1. Pb6S5Se [C2/m], +0.8% strain applied along the [100] axis: HSE06 calculated band gap 0.8 eV
2. Ba2SiSSe3 [P2_1/m]: HSE06 calculated band gap 3.3 eV
3. NaSrLaBr6 [P3]: HSE06 calculated band gap 5.2 eV
4. InGa3N2As2 [R3m], at 4 GPa: PBEsol calculated band gap 0.0 eV
5. Sb2Se3 (antimony triselenide) [P-3m1]: LDA (remark: doubtful: the gap is so narrow that the bands may be crossed or inverted) calculated band gap 0.0 eV; vs measured: Sb2Se3 (phase not stated): band gap 1.2 eV (direct, approximate value)
6. Sb2Te3 [P-3m1], +2% uniaxial strain along [1-100]: HSE06+D3 calculated band gap 0.5 eV; vs measured: Sb2Te3 (phase not stated): band gap 0.3 eV (approximate value, p-type)
7. Cd6S5Te [R3], at 4.5 GPa: r²SCAN calculated band gap 1.5 eV
8. Sr3Ga2S6 [I4/mmm]: HSE06 calculated band gap 0.0 eV
9. PbAl2SnO6 [P4/mmm]: r²SCAN calculated band gap 0.0 eV
10. AgSb2Se4 [R-3m]: rev-vdW-DF2 calculated band gap 0.0 eV
11. MnNbO3 [R-3]: r²SCAN calculated band gap 0.0 eV
12. Cr3W6Ta2 [C2/m]: HISS calculated band gap 0.0 eV
13. SrAl2S4 (strontium thioaluminate) [I422], constrained to the BaAl2S4 lattice: LDA calculated band gap 3.3 eV
14. C13H6S12 [P-1], under 0.5 GPa pressure: HSE06+D3 calculated band gap 1.7 eV
15. Pd8AgAu [P2/m]: r²SCAN+SOC calculated band gap 0.0 eV
16. Ni3Te4 [R-3m], under 20 GPa pressure: HISS calculated band gap 0.0 eV
17. Ta8Co2AlGa [P422], -2% biaxial strain in the (001) plane: HSE06 calculated band gap 0.0 eV
18. GaAl3N2P2 [P3m1]: HSE12 calculated band gap 0.4 eV
19. Sn2Ge5Se3Te4 [Cm], +3% (100) biaxial strain: GW (G₀W₀@r²SCAN) calculated band gap 0.3 eV
20. HfAu4Ag [C2/m]: HSE06 calculated band gap 0.0 eV
21. Ba2CaTaSe6 [C2/m]: PBEsol calculated band gap 0.0 eV
22. MoZr2Se3Te3 [P3m1]: HSE06 calculated band gap 0.0 eV
23. TiSe2 (titanium diselenide) [P6_3mc], under 2 GPa pressure: HSE06+D3(BJ) calculated band gap 0.0 eV; vs measured: TiSe2 (1T, normal state (1x1x1), P-3m1) at ambient pressure: band gap 0.07 eV (300 K, earlier equilibrium experiments)
24. V6CoPd [Pm-3]: r²SCAN calculated band gap 0.0 eV